formula, symmetry, system, lab value, theory, remark, result
K2CdSe2O6, R-3m, -, "a = 5.697, c = 18.949 Å (298 K, diffraction)", PBEsol, -, unit cell dimension a 5.701 Å; lattice parameter c 18.93 Å
Pd, Fm-3m, "Cu substituting for Pd, 3.7% Cu", -, PBEsol, doubtful, DOS within ~0.4 eV of EF 1.495 states/eV per atom
tetragonal CrB, -, "(110) surface, thickness t = 6.1 Å", -, SevenNet-0 (machine-learned potential), -, surface formation energy 2.92 J/m2
willemite-II Si3N4, I-43d, "Ga substituting for Si, 1 in 12", -, PBEsol, doubtful, net magnetic moment of the simulation cell (spin only) 0.015 μB; highest spin magnetic moment among all atomic sites 0.001 μB
SrSi2, No. 166, -, SrSi2 (P4132): volume = 23.26 Å³/atom (diffraction), PET-MAD-S 1.6 (machine-learned potential), -, V/N 25.0 Å³/atom
ordered MgI0.75Br1.25, -, two-dimensional crystal, -, PBE+D3(BJ), doubtful: it includes the strain energy of another functional's geometry, E_mix (reference: MgI2 and MgBr2 sheets of the same type) 9.718 meV per atom
Cu7Zn, No. 10, "neutral V_Zn, 32 atoms/cell", -, PBEsol, -, average outward displacement of the defect's nearest neighbors -0.039 Å; max. displacement of host atoms 0.141 Å
NaH3SeO5, No. 9, -, -, r²SCAN+D4, doubtful, hole effective mass (harmonic mean over directions) 6.061 m_e